First-principles data

| compound | symmetry | functional | result | experiment |
|---|---|---|---|---|
| BaCu2Sb2 | I4/mmm | r2SCAN | volume 24 Å³/atom | - |
| K2CdPb | Cmcm | r2SCAN+rVV10 | volume 38 Å³/atom | K2CdPb (Ama2): volume = 38.04 Å³/atom (diffraction) |
| RaPtI6 | R-3 | DD-r2SCANH with spin-orbit coupling | calculated band gap 1.2 eV | - |
| Cu2MgMn3O8 | R-3m | r2SCAN+rVV10 | volume 10 Å³/atom | - |
| Cs4Au3F | I-4m2 | r2SCAN+rVV10 | net moment 0.0 μB/atom | - |
| zirconium oxide sulfide (ZrOS) | P3m1 | HSE06 | calculated least direct gap 3.15 eV | - |
| BaCuAuO4 | C2/m | r2SCAN | volume 17 Å³/atom | - |
| Hg2SnSe4 | I-42m | r2SCAN+rVV10 | volume 29 Å³/atom | Hg2SnSe4 (I-4): volume = 27.55 Å³/atom (diffraction) |
| Dy2CdO4 | Fd-3m | r2SCAN | energy of formation -3.1 eV/atom | - |
| Cs2LiCrBr6 | P-3m1 | r2SCAN+rVV10 | energy of formation -1.7 eV/atom | - |
| Eu3O4Br | Cmcm | PBE | volume 17 Å³/atom | - |
| BaCd2Zn2 | I4/mmm | r2SCAN | volume 25 Å³/atom | - |
| V2CrBC2 | Cmcm | r2SCAN | volume 9 Å³/atom | - |
| Ba2Sr2Co2Fe2O9 | P4/mmm | r2SCAN | density 5.93 g/cm³; cohesive energy 5.23 eV/atom | - |
| ZrTa7SeS | P4/nmm | PBE | density 12.84 g/cm³; energy above competing phases 49 meV/atom; cohesive energy 7.31 eV/atom; states at Fermi level 0.78 per eV per atom | - |
| Tl3Co4F13 | I4/mmm | HSE06 | calculated least direct gap 2.14 eV | - |